First-principles data

Mn2BeAl [F-43m]
functional: OFR2
crystal density: 5.81 g/cm^3
N(EF): 0.48 per eV per atom

Sr2C3 [C2/m]
functional: diffusion Monte Carlo on cohesion (with LDA's fixed nodes, against r2SCAN+rVV10)
DMC correction to the cohesive energy: -0.27 eV atom⁻¹

Hg5Ga2S8 [I-4m2]
functional: G0W0 with spin-orbit coupling
calculated band gap Eg: 1.58 eV

AgCuO2 [C2/m], double counting: fixed, bands: r2scan, kelvin: 600
functional: r2SCAN+DMFT at 600 K with a fixed double counting, paramagnetic
Eg (DMFT, paramagnetic): 0.0 eV
mass enhancement m*/m from DFT+DMFT: 1.23
Sommerfeld constant per formula unit calculated within DMFT: 5.2 mJ/(mol K²)
maximum persistent local moment μ_loc (one Cartesian component, paramagnetic DMFT): 0.15 μB
max. local √⟨m_z²⟩ (DMFT): 0.84 μB

zinc titanium nitride (ZnTiN2) [Pmc21]
functional: DFT (r2SCAN)
shear modulus μ: 63 GPa
Young modulus: 169 GPa

NbW2CoB3 [Cmcm]
functional: DFT (r2SCAN)
average volume per atom: 10.5 Å^3/atom

V2CoRuAs2 [P21/m]
functional: DFT (r2SCAN)
shear modulus μ: 101 GPa
Young modulus: 255 GPa

Fe3GaGe2 [P6/mmm]
functional: DFT (r2SCAN)
bulk modulus B0: 127 GPa

PtSn4 [Ccce]
functional: DFT (r2SCAN)
ΔEf: -0.22 eV atom⁻¹

Mg4VO5 [R-3m]
functional: DFT (r2SCAN)
bulk modulus B0: 171 GPa

Ti4MnIn2Al [P4/mmm], (111) surface
functional: DFT (r2SCAN)
surface energy γ: 1.58 J/m^2

Bi4Te5 [P-3m1]
functional: r2SCAN+rVV10
ΔEf: -0.25 eV atom⁻¹
observed: formation enthalpy -0.1718 eV/atom (powder, 298 K, EMF of concentration cells)

(CH3F)2(Cl2) [P21/c]
functional: rev-vdW-DF2
ΔEf: -0.50 eV atom⁻¹

CaZnS2 [P3m1]
functional: DFT (r2SCAN)
ΔEf: -1.55 eV atom⁻¹

K4FeTe3 [Cc]
functional: DFT (r2SCAN)
crystal density: 3.09 g/cm^3
energy above the convex hull of competing phases: 71 meV/atom
cohesive energy per atom: 2.78 eV atom⁻¹

Al2SnTe [I-42d]
functional: r2SCAN+rVV10
magnetization M: 0.00 μ_B/atom

Al2WO6 [P-31m]
functional: DFT (r2SCAN)
crystal density: 6.63 g/cm^3
energy above the convex hull of competing phases: 32 meV/atom
cohesive energy per atom: 6.40 eV atom⁻¹

CoPd2HfO6 [C2/m]
functional: r2SCAN+U
crystal density: 7.98 g/cm^3
N(EF): 0.10 per eV per atom

CrB-type yttrium monosilicide
functional: DFT (r2SCAN)
calculated band gap Eg: 0.00 eV
observed: band gap 0 eV (metallic, no gap)

NiSbO(PO4) [P21/c]
functional: r2SCAN+U+rVV10
calculated minimum direct band gap: 3.70 eV

MnFeCo2 [Fm-3m]
functional: DFT (r2SCAN)
ΔEf: -0.20 eV atom⁻¹

Zn5O4 [Pc]
functional: DFT (r2SCAN)
ΔEf: -1.43 eV atom⁻¹

YBiIn2O6 [P21/m]
functional: r2SCAN+rVV10
crystal density: 7.84 g/cm^3
cohesive energy per atom: 5.17 eV atom⁻¹

RaAc2O4 [Fd-3m]
functional: r2SCAN, quasi-harmonic to first order
mean linear thermal expansion coefficient at 300 K from r2SCAN: 6.5 ×10⁻⁶ K⁻¹
mean αL (r²SCAN, 300–1000 K): 7.2 ×10⁻⁶ K⁻¹
thermodynamic Gruneisen parameter γth at T = 300 K from the r2SCAN meta-GGA: 0.98
constant-volume thermal pressure coefficient at 300 K from the r2SCAN functional: 1.58 MPa/K